Simulation summary

1. NiAgIn4 (I422, tetragonal): r2SCAN theoretical E_gap 0.00 eV
2. Pt2Pd2AlZn3 (Fmm2): SevenNet-0 (machine-learned potential) (remark: doubtful: it relaxed to a cell whose proportions differ from the given one's by over 8%) isotropic shear modulus μ (Hill approximation) 13.44 GPa, Young's modulus (Voigt–Reuss–Hill average) 39.02 GPa, highest Γ-point phonon frequency of the simulation cell 255.8 cm-1, enthalpy of mixing ΔH_mix from the Pmmm end members PtPdZn2 and PtPdAl2 -22.91 meV per atom, Poisson's ratio (Hill) 0.452, polycrystalline longitudinal sound velocity 3.612 km/s
3. SiC (Cm): RPBE (remark: doubtful: it includes the strain energy of another functional's geometry) formation energy per atom 0.61 eV atom⁻¹ [expt.: SiC (phase not stated): formation enthalpy -65.3 kJ/mol (298 K)]
4. hexagonal cadmium telluride: SevenNet-l3i5 (machine-learned potential) cell volume per atom 36.4 A^3/atom [expt.: CdTe (F-43m): volume 34.01 Å³/atom (diffraction)]
5. cubic boron arsenide(110) (F-43m, cubic), 8.5 Å thin film: r2SCAN theoretical minimum direct energy gap 1.592 eV [expt.: bulk BAs (F-43m): smallest direct gap 4.12 eV (298 K, ellipsometry)]
6. B2 YAu: PET-OMAD-S (machine-learned potential) formation energy per atom -0.86 eV atom⁻¹
7. 4H-tin(IV) sulfide, two-dimensional structure, 3 ML: PBE+D3(BJ) E_vac − E_CBM 5.31 eV [expt.: SnS2 (P-3m1): electron affinity 4.16 eV (single crystal, 300 K, slight surface contamination, possible band bending, XPS and IPES)]
8. orthorhombic nickel monosilicide(100) (Pnma, orthorhombic), 10.4 Å thin film: PBE electronic DOS in a window of about ±0.2 eV centered on the Fermi energy 0.399 states/eV per atom